r²SCAN predicts that Sc₄NiPt₂Zn in #166 has a volume of 17 Å³/atom.
r²SCAN predicts that LaPd₇ in #225 has a volume of 17 Å³/atom.
In experiments on SrPbF6 (P42/mmc), the volume is 15.20 Å³/atom (diffraction). r²SCAN predicts that strontium hexafluoroplumbate(IV) (SrPbF₆) in #225 has a volume of 22 Å³/atom.
r²SCAN gives FeRh₆Zn in #123 a volume of 14 Å³/atom.
r²SCAN predicts that BaZnGe3 in I4mm has a volume of 23 Å³/atom.
r²SCAN gives Ca₃Ir₂Al₂ in #57 a volume of 22 Å³/atom.
r²SCAN gives Rb₄PtSi₂O₇ in #2 a volume of 19 Å³/atom.
r²SCAN predicts that Y₂Pd₉Pt in #123 has a volume of 16 Å³/atom.
r²SCAN predicts that BaV₁₀S₁₆ in #2 has a volume of 19 Å³/atom.
r2SCAN+U predicts that Fr₂PuF₆ in #164 has a volume of 22 Å³/atom.
r²SCAN predicts that PaFeNiH₆ in #187 has a volume of 8 Å³/atom.
r²SCAN gives Mn₂Co₃Si in #65 a volume of 11 Å³/atom.
r²SCAN predicts that Pd₄Cu₅Ge in #2 has a volume of 13 Å³/atom.
r²SCAN predicts that CaP4 in P21/c has a volume of 23 Å³/atom.
r2SCAN+rVV10 gives Ba5In2Bi6 in Pbam a volume of 40 Å³/atom.
r2SCAN+rVV10 predicts that technetium(IV) iodide (TcI₄) in #13 has a volume of 36 Å³/atom.